Computed values

[LDA] Ni3Sn2Sb2 [Cm], -1% biaxial strain in the (001) plane: unit-cell parameter a = 11.92 angstrom, lattice parameter b = 3.952 angstrom, lattice parameter c = 5.257 angstrom, density ρ = 9.065 g/cc, mean NN distance = 2.533 angstrom, distance from tin to the closest atom in its first coordination shell = 2.483 angstrom
[GGA-PBE] NiPt [R-3m, #166], at the lattice parameters of IrPt: near-Fermi-level density of states (DOS, window half-width ≈ 0.2 eV) = 1.583 states/eV per atom, average Fermi velocity = 3.113 10⁵ m/s, spin polarisation in the vicinity of the Fermi level = -71.41 %, largest local magnetic moment (spin contribution) = 0.849 Bohr magnetons; vs expt.: unstrained Ni0.5Pt0.5 (alloy, Fm-3m): ordered moment 0.28 μB (for Ni, magnetic diffuse neutron scattering)